Simulation summary

Task: estimate the r2SCAN+rVV10 result for Ca4MnHgO6 [C2/m].
Answer: largest spin moment on one atom 4.289 μB

Q: What does DFT-r2SCAN give for a P substitutional on Ni (PNi) in BaNiO3 [P6_3mc, no. 186] (dopant: P, 16.7%) (remark: doubtful: the cell may not be fully relaxed)?
A: The largest spin moment on one atom is 0.444 μB.

Task: estimate the DFT-PBEsol result for C substituting for P in a sheet of CaPS3 (1 in 6) (remark: doubtful: the cell's symmetry or starting geometry may have kept it from a lower structure).
Answer: largest spin moment on one atom 0.155 μB

Q: What does DFT-PBEsol give for a (100)-oriented GdCuOSe surface [P4/nmm, no. 129] (d_slab = 3.9 Å)?
A: The largest spin moment on one atom is 6.794 μB.

Task: estimate the r2SCAN+rVV10 result for SrFeO6I [P312, no. 149] (remark: not the ground state).
Answer: largest spin moment on one atom 4.053 μB

Q: What does HSE06+D3(BJ) give for a 2D form of Zr3VS8 [R-3m, no. 166] (number of layers: 1)?
A: The largest spin moment on one atom is 1.057 μB.

Q: What does MS-PBEl give for GeCu2O4 [C2/c, no. 15]?
A: The largest spin moment on one atom is 0.670 μB.
In the lab, GeCu2O4 (I41/amd) shows an ordered moment of 0.89 μB (for Cu, 2 K, neutron powder diffraction).

Task: estimate the DFT-PBEsol result for PbFe2P4O14 [P-1, no. 2] (remark: not the ground state).
Answer: largest spin moment on one atom 3.958 μB

Q: What does r2SCAN+D4 give for a neutral vacant P site (VP) (site 4 of 4) in GaAl5P4As2 [P3m1, no. 156] (36-atom simulation cell)?
A: The largest spin moment on one atom is 0.105 μB.

Task: estimate the DFT-r2SCAN result for a (11-20)-oriented BaVRuO6 surface [P312, no. 149] (d_slab = 10.2 Å) (remark: not the ground state).
Answer: largest spin moment on one atom 1.234 μB

Q: What does rVV10 give for a 2D form of CuF3 [C2/m, no. 12] (number of layers: 1)?
A: The largest spin moment on one atom is 1.099 μB.

Task: estimate the HSE12s result for TiTaO4 [P2_1/c, no. 14].
Answer: largest spin moment on one atom 0.766 μB

Task: estimate the DFT-PBEsol result for a Ge substitutional on Bi (GeBi) in Na3Bi [P-3c1, no. 165] (1-in-6 replacement) (remark: doubtful: differences from other cells or methods may come from unequal k-meshes, smearings or other settings).
Answer: largest spin moment on one atom 0.312 μB

Q: What does DFT-r2SCAN give for a (110)-oriented FrRbMnF6 surface [F-43m, no. 216] (d_slab = 6.3 Å)?
A: The largest spin moment on one atom is 2.565 μB.

Task: estimate the DFT-PBEsol result for LaCrS3 [Pnma].
Answer: largest spin moment on one atom 2.724 μB

Task: estimate the DFT-r2SCAN result for a Si substitutional on Bi (SiBi) in cubic K3Bi [Fm-3m, no. 225] (1-in-8 replacement) (remark: doubtful).
Answer: largest spin moment on one atom 0.604 μB